First-principles data

We ran hybrid DFT (HSE06) on Si$_{39}$C$_{41}$ (space group No. 8) and found that its net magnetization is 0.0 μ_B/atom.
We ran r2SCAN+U on MgFe2O3 (space group P-1) and found that its net magnetization is 0.0 μ_B/atom.
When BaZn$_2$Ga$_2$N$_4$ (space group No. 84) is calculated with DFT (PBEsol), the net magnetization is 0.0 μ_B/atom.
We ran r2SCAN+rVV10 on lead(II) oxide (PbO) (space group No. 132) and found that its net magnetization is 0.0 μ_B/atom.
We ran DFT (r2SCAN) on Nd$_3$NS$_3$ (space group No. 62) (remark: 4f moments left out) and found that its net magnetization is 0.0 μ_B/atom.
We ran DFT (r2SCAN) on Ni$_2$AlSi (space group No. 4) and found that its net magnetization is 0.0 μ_B/atom.
When Mg$_2$Hf$_3$Se$_8$ (space group No. 198) is calculated with r2SCAN+rVV10, the net magnetization is 0.0 μ_B/atom.
When Ni$_{12}$Zn$_4$N$_3$ (space group No. 229) is calculated with DFT (r2SCAN) (remark: the magnetic order is undecided), the net magnetization is 0.1 μ_B/atom.
We ran r2SCAN+rVV10 on W$_3$Te$_3$Se$_2$S (space group No. 58) and found that its net magnetization is 0.0 μ_B/atom.
When ScWMo$_2$ (space group No. 129) is calculated with DFT (PBEsol), the net magnetization is 0.0 μ_B/atom.
We ran r2SCAN+rVV10 on Y6In2N (space group Fm-3m) and found that its net magnetization is 0.0 μ_B/atom.
We ran DFT (r2SCAN) on TiNiSi-type MnNiSi and found that its net magnetization is 1.0 μ_B/atom. Experiment gives MnNiSi (Pnma) a net moment of 0.873 μB/atom.
We ran DFT (r2SCAN) on LaRhAl$_2$ (space group No. 63) and found that its net magnetization is 0.0 μ_B/atom.
When triclinic Nb2TaRbO8 (space group P1) is calculated with r2SCAN+rVV10, the net magnetization is 0.0 μ_B/atom.
When LiNiSn (space group P63/mmc) is calculated with DFT (r2SCAN), the net magnetization is 0.0 μ_B/atom.
When PrEu2O3 (space group P-3m1) is calculated with DFT (r2SCAN) (remark: 4f moments left out; the magnetic order is undecided), the net magnetization is 2.3 μ_B/atom.
We ran DFT (r2SCAN) on InGaTeO6 (space group P321) and found that its net magnetization is 0.0 μ_B/atom.
When Sc$_2$Zr$_2$GeSi$_2$Se (space group No. 63) is calculated with DFT (r2SCAN), the net magnetization is 0.0 μ_B/atom.
We ran DFT (r2SCAN) on Ta2VN3 (space group P-62m) and found that its net magnetization is 0.0 μ_B/atom.
When Co$_8$(HPO$_2$Cl)(H$_2$PO$_2$)$_7$Cl$_8$·8H$_2$O (space group No. 1) is calculated with r2SCAN+U+rVV10, the net magnetization is 0.0 μ_B/atom.
We ran DFT (r2SCAN) on SrPtO$_3$ (space group No. 61) and found that its net magnetization is 0.0 μ_B/atom.
When CsThIr$_4$Si$_4$ (space group No. 123) is calculated with DFT (r2SCAN), the net magnetization is 0.0 μ_B/atom.
We ran r2SCAN+rVV10 on MgInPSe (space group Pmn21) and found that its net magnetization is 0.0 μ_B/atom.
When La47Ni15CuC (space group Cm) is calculated with DFT (r2SCAN) (remark: the magnetic order is undecided), the net magnetization is 0.0 μ_B/atom.